{"compound": "marcasite-type ruthenium diantimonide", "method": "PBE", "mass per unit volume [g/cm^3]": 8.717, "average nearest-neighbor distance [Å]": 2.653, "cell parameter a [Å]": 6.025, "lattice constant b [Å]": 6.752, "lattice parameter c [Å]": 3.227, "average distance from the Sb site to its 4 nearest neighbors [Å]": 2.734, "measured": "density 9.18 g/cm³ (loellingite, 298 K), a = 5.951, b = 6.674, c = 3.179 Å (X-ray diffraction, on the paper's own axes)"}
{"compound": "trigonal PbZnS2", "space_group": "#156", "method": "HSE06@PBE", "calculated VBM–CBM gap [eV]": 1.52}
{"compound": "MnP-type chromium phosphide", "system": "biaxial ε∥ = -1.5%, (100) plane", "method": "AM05", "density of states N(E) averaged over approximately EF ± 0.2 eV [states/eV per atom]": 0.841}
{"compound": "tetragonal La2CuMn3Ge4", "space_group": "#115", "method": "PBE", "cell parameter a [Å]": 4.221, "lattice parameter c [Å]": 10.64}
{"compound": "tetragonal copper(II) selenide (CuSe)", "space_group": "#131", "method": "MACE-MPA-0 (machine-learned potential)", "isotropic shear modulus μ (Hill approximation) [GPa]": 9.46, "Young's modulus (Voigt–Reuss–Hill average) [GPa]": 26.97, "elastic constant C11 [GPa]": 82.46, "elastic constant C12 [GPa]": 24.41, "elastic constant C13 [GPa]": 65.41, "elastic constant C33 [GPa]": 144.4}
{"compound": "cubic ZrVMnOs", "space_group": "#216", "method": "PBE", "E_form [eV per atom]": -0.23}
{"compound": "orthorhombic ZrNbSiGe", "space_group": "#25", "method": "PBE", "density of states N(E) averaged over approximately EF ± 0.2 eV [states/eV per atom]": 0.520}
{"compound": "monoclinic Li2CoGeO4", "space_group": "#10", "method": "LDA", "calculated VBM–CBM gap [eV]": 0.00}